DFT results

HgZnSe2 in P3m1, No. 156
functional: MACE-MPA-0+D3(BJ) (machine-learned potential)
frequency of the lowest Γ-point optical mode (negative values denote imaginary frequencies): 11.06 cm⁻¹

CoCl2, atomically thin sheet
functional: hybrid DFT (HSE06)
valence band maximum below the vacuum level: 7.82 eV

InGa2As3 in Imm2, at 0.5 GPa
functional: GFN1-xTB (tight binding)
average volume per atom: 24.2 A^3/atom

MnTe in Fm-3m, No. 225
functional: CHGNet 0.3.0 (machine-learned potential)
remark: not the ground state
average volume per atom: 23.7 A^3/atom
measured: MnTe (P63/mmc): volume 24.89 Å³/atom (diffraction)

Fe2CoPd in R3m, on the lattice of Fe2CoNi
functional: DFT (PBE)
average nearest-neighbor distance: 2.459 Å
average Pd-site bond length (12 nearest neighbors): 2.566 Å

CrSi2 in P6422, -1.2% uniaxial strain along [0001]
functional: PET-OMat-S+D3(BJ) (machine-learned potential)
frequency of the lowest Γ-point optical mode (negative values denote imaginary frequencies): 219.2 cm⁻¹

Fe5Pt3Ni2 in P4/mmm, No. 123
functional: DFT (PBEsol)
unit-cell parameter a: 2.631 Å
c-axis length: 17.95 Å
mass density: 13.12 g/cm³
average nearest-neighbor distance: 2.557 Å
shortest Ni–neighbor distance in the first coordination shell: 2.479 Å
maximum distance from Ni to its first-shell neighbors: 2.631 Å

GaB3N2P2 in Amm2, No. 38
functional: DFT (PBEsol)
heat of formation: -0.11 eV per atom

AsTe in Fm-3m, No. 225, uniaxial strain ε = +0.8% along [111]
functional: PBE+D3
calculated band gap: 0.00 eV

Li3NbTe3S in R3m
functional: DFT (PBEsol)
hole eff. mass (directional harmonic avg.): 0.914 m_0

InAlSn2O6 in R3, No. 146, biaxially strained by -1% in the (0001) plane
functional: DFT (LDA)
hole eff. mass (directional harmonic avg.): 2.283 m_0

Hf2Mo3N5 in R-3m, No. 166
functional: MACE-MPA-0 (machine-learned potential)
heat of formation: -0.86 eV per atom